r²SCAN predicts that orthorhombic AuCa2 (Cmce) (+0.5% uniaxial strain along [100]) has a longest center-to-vertex distance in the Ca coordination polyhedron of 2.959 Å.

rVV10 gives trigonal TeP2O6F2 (P-3) an elastic tensor component C13 of 16.29 GPa, an elastic tensor component C33 of 28.68 GPa, an elastic tensor component C44 of 14.88 GPa and a polycrystalline Poisson's ratio ν (Hill average) of 0.228.

r²SCAN predicts that cubic ordered Mg0.75Cd0.25O (P-43m) has an electron effective mass of 0.31 m₀.

optB86b-vdW gives monoclinic HfGaInZnN4 (Pm) a theoretical minimum vertical band gap of 0.426 eV.

r²SCAN predicts that trigonal SnZnPbS3 (P3m1) has a near-Fermi-level density of states (DOS, window half-width ≈ 0.2 eV) of 0.034 states/eV per atom.

r²SCAN gives orthorhombic GaIn2Ru6Hf3 (Immm) a calculated density of 12.39 g/cm3, a ⟨dNN⟩ of 2.719 Å, a cell parameter a of 4.497 Å, a b-axis length of 6.368 Å, a c lattice constant of 13.49 Å and an average distance from In to its 8 nearest neighbors of 2.780 Å.

r²SCAN gives LaAuZn2Ga (Imm2) a near-Fermi-level density of states (DOS, window half-width ≈ 0.2 eV) of 0.545 states/eV per atom, an isotropically averaged Drude plasma energy of 5.081 eV and a (ρλ)_avg over directions of 12.75 10⁻¹⁶ Ω m².

GGA-PBEsol gives hexagonal Ga2S3 a cell volume per atom of 21.3 Å3/atom. In the lab, Ga2S3 (Cc) shows a volume of 21.34 Å³/atom (294 K, diffraction).

GGA-PBEsol predicts that rhombohedral ordered AlP0.75As0.25 (R3m) (at 8 GPa) (remark: without LO-TO splitting) has an ω_max(Γ) of 496 cm⁻¹.

GGA-PBEsol gives tetragonal Sn2ScMg (P4/mmm) (remark: without LO-TO splitting) an ω_max(Γ) of 223 cm⁻¹.

r²SCAN predicts that SnGePb (P3m1) has a lowest q = 0 optical phonon frequency ν_opt (minus sign if imaginary) of 13.82 cm⁻¹.

SevenNet-0 (machine-learned potential) gives tetragonal NiNdSi3 (I4mm) a K0 of 111 GPa.

r²SCAN gives KRb3BrCl3F4 (Amm2) a maximum zone-centre phonon frequency ω_max of the modelled cell of 416.4 cm⁻¹ and an energy relative to the composition-weighted average of KRb3Cl4F4 and KRb3Br4F4 in their Amm2 forms of -0.502 meV/atom.

RPA@r2SCAN gives orthorhombic BiAl2SbO8 (Immm) a heat of formation of -2.11 eV atom⁻¹.

GGA-PBEsol gives monoclinic ordered InSb0.75P0.25 (Cm) (+2% uniaxial strain along [001]) a cell volume per atom of 32.4 Å3/atom.

GW (G₀W₀@r2SCAN) gives tetragonal ordered Cs0.5Li0.5I (P4/nmm) (+1.5% uniaxial strain along [001]) a theoretical energy gap of 5.59 eV.

HSE predicts that ZrPb2CGe2 (I-4m2) has a near-Fermi-level density of states (DOS, window half-width ≈ 0.2 eV) of 0.236 states/eV per atom.

PET-OMat-S (machine-learned potential) gives trigonal Cu2PbSrAs2 (P-3m1) a K0 of 61 GPa.

GGA-PBEsol predicts that Ir2Rh2Cu (Cm) (at 10 GPa) has a lowest q = 0 optical phonon frequency ν_opt (minus sign if imaginary) of 154.2 cm⁻¹.

r²SCAN gives cubic RuGe (Pm-3m) a near-Fermi-level density of states (DOS, window half-width ≈ 0.4 eV) of 0.215 states/eV per atom, a Hill-averaged shear modulus GH of 76.73 GPa, a Young's modulus (Voigt–Reuss–Hill average) of 207.3 GPa, an elastic tensor component C11 of 430.8 GPa, an elastic tensor component C12 of 131.8 GPa and an elastic tensor component C44 of 47.39 GPa.

GFN1-xTB (tight binding) predicts that cooperite (PtS) (+1% uniaxial strain along [100]) has an E_strained − E_unstrained of 0.348 meV/atom and a uniaxial stress (+ tensile, − compressive) of 0.617 GPa.

LDA gives orthorhombic WNbAsP (Imm2) a near-Fermi-level density of states (DOS, window half-width ≈ 0.2 eV) of 0.411 states/eV per atom and a ⟨vF⟩ of 4.766 10⁵ m/s.

GGA-PBEsol gives RbNaLi2Se2 (P4mm) a lowest q = 0 optical phonon frequency ν_opt (minus sign if imaginary) of 73.34 cm⁻¹, a κl,avg (300 K) of 1.499 W m⁻¹ K⁻¹, a lattice thermal conductivity perpendicular to the c axis at 300 K of 1.911 W m⁻¹ K⁻¹, a lattice contribution to the c-axis thermal conductivity at 300 K of 0.676 W m⁻¹ K⁻¹ and a Tr(κL)/3 at 300 K with zero isotopic mass variance of 1.515 W m⁻¹ K⁻¹.

LDA (VWN)+SOC predicts that tetragonal VNbN (P4/nmm) has a near-Fermi-level density of states (DOS, window half-width ≈ 0.2 eV) of 0.508 states/eV per atom.

r²SCAN predicts that Pb2CuZnO4 (P4/mmm) (remark: without LO-TO splitting) has an ω_max(Γ) of 757 cm⁻¹.

GGA-PBEsol predicts that tetragonal HgCdMg2Te4 (I-4) has a K0 of 39 GPa.

PET-OMat-S (machine-learned potential) gives HfNbCSb (P63mc) a cell volume per atom of 16.8 Å3/atom.

LDA predicts that rhombohedral In2MgSe4 (R-3m) has a heat of formation of -0.72 eV atom⁻¹.

r²SCAN predicts that orthorhombic TaNb2HfC4 (Pmmm) has a calculated density of 10.72 g/cm3, a ⟨dNN⟩ of 2.241 Å, a cell parameter a of 3.186 Å, a b-axis length of 4.519 Å, a c lattice constant of 6.382 Å and an average distance from the Hf site to its 6 nearest neighbors of 2.274 Å.

GGA-PBEsol gives cubic RuNb3 (Pm-3n) a heat of formation of -0.20 eV atom⁻¹.

GGA-PBEsol predicts that tetragonal Rh2RuTi (P4/mmm) has a heat of formation of -0.48 eV atom⁻¹.

GGA-PBEsol gives weberite-type TaLa3O7 (-1% uniaxial strain along [010]) a cell volume per atom of 14.6 Å3/atom.